First-principles data

crystal; symmetry; functional; enthalpy of formation [eV per atom]; experimental value
Tl₂Mg₂S₃; R3̄m; DFT-PBEsol; -1.0; -
Ba₅W₄O₁₅; P3̄m1; DFT (r2SCAN); -2.8; -
Sc₄SiTe₃; P2/c; DFT (r2SCAN); -1.2; -
Lu₂Hf₂N; P3̄m1; DFT (r2SCAN); -0.7; -
Th₃TeO₈; Cm; r²SCAN+rVV10; -3.4; -
Mg₂ZrV₂O₆; Pnma; r²SCAN+U; -2.9; -
TiCoSn; F-43m; DFT (r2SCAN); -0.3; -
Li₂MnHfO₄; P4₁; r²SCAN+U; -2.8; -
W₄(N₂H)(N₃)₂₃; P1; HSE06+D3; 0.7; -
ordered Hg₀.₂₅Zn₀.₇₅Ga₀.₅Al₀.₅AsS; P1; DFT (r2SCAN); -0.7; -
wurtzite MgS; P6₃mc; DFT (r2SCAN); -1.7; MgS (Fm-3m): formation enthalpy -346 kJ/mol (298.15 K)
LaCu₄Al; Cmmm; DFT (r2SCAN); -0.3; -
BeS; R3m; DFT (r2SCAN); -1.2; BeS (F-43m): formation enthalpy -233 kJ/mol (298 K, thermochemical tables)
TiTaReAu; P4/nmm; DFT (r2SCAN); -0.5; -
Na₂WO₄; P1̄; DFT (r2SCAN); -2.3; Na2WO4 (Fd-3m): formation enthalpy -370.2 kcal/mol (298 K)
BaLuGaO₂S₂; Pnma; r²SCAN+rVV10; -2.4; -
KSrSc6Au8Ge8; P3; DFT (r2SCAN); -0.7; -
spinel CuInSnS₄; Imma; DFT (r2SCAN); -0.6; -
ZnNiWO₆; P4₂nm; r²SCAN+U; -1.5; -
NaNbTe₂; P6₃/mmc; r²SCAN+rVV10; -0.7; -
NaMgSF; Pnma; DFT (r2SCAN); -2.3; -
Co₂V₂O₇; P1̄; DFT (r2SCAN); -2.1; -
MnCr7N16; P-6m2; DFT (r2SCAN); -0.3; -
CrTi₂NbN₄; Cmmm; DFT (r2SCAN); -1.4; -
Sn₂BiTe; R3̄m; r²SCAN+rVV10; -0.1; -
Lu₇YInAl₇O₂₄; P1̄; PBE0; -3.3; -
Li2U3V2O15; I41/amd; DFT (r2SCAN); -2.9; -
TaW4; I4/m; DFT (r2SCAN); -0.1; -
Sn₂O₃; R3̄; rev-vdW-DF2; -1.6; -
Y₃IrC; Pnma; DFT (r2SCAN); -0.6; -
Na₃VSe₄; P2₁2₁2₁; r²SCAN+rVV10; -1.1; -
NbP; P6₃/mmc; DFT (r2SCAN); -1.0; -